{"formula": "TiMoN", "sg": "I41md", "case": "(110) surface, 5.9 Å film", "xc": "DFT-LDA", "remark": "doubtful: it includes the strain energy of another functional's geometry", "surface energy σ [J/m2]": 3.0}
{"formula": "BaZnGa₂Al", "sg": "I4̄m2", "case": "neutral Arᵢ, 25-atom supercell", "xc": "SOGGA", "density of states N(E) averaged over approximately EF ± 0.4 eV [states/eV per atom]": 0.287}
{"formula": "γ-GaSe", "sg": "R3m", "case": "Zn substituting for Se (site 2 of 2), 1 in 14", "xc": "rev-vdW-DF2", "calculated largest gap near EF [eV]": 0.280, "calculated HOMO-LUMO gap [eV]": 0.000, "experiment": "undoped GaSe (R3m): band gap 2.0 eV"}
{"formula": "CaSn2Te3", "sg": "Immm", "case": "(100) surface, 11.2 Å film", "xc": "MS1", "E_vac − E_CBM [eV]": 3.7}